Computed values

When gray As (space group R-3m) (+1.5% uniaxial strain along [11-20]) is calculated with r²SCAN+D3(BJ), the cell volume per atom is 22 Å³ per atom. Experimentally, unstrained As (R-3m) has a volume of 21.53 Å³/atom (diffraction).
We ran PBEsol on thortveitite-type Sc2Ge2O7 (space group C2/m) (at 3 GPa) and found that its cell volume per atom is 12 Å³ per atom.
We ran HSE06+D3 on SbTeBr (space group P3m1) and found that its theoretical minimum direct band gap is 1.342 eV and its median energy of optical transitions is 3.987 eV.
When ordered Ba0.5Sr0.5ZrAs2O8 (space group C2/m) (+2.4% shear strain between [010] and [001]) is calculated with r2SCAN, the theoretical band gap is 4.3 eV.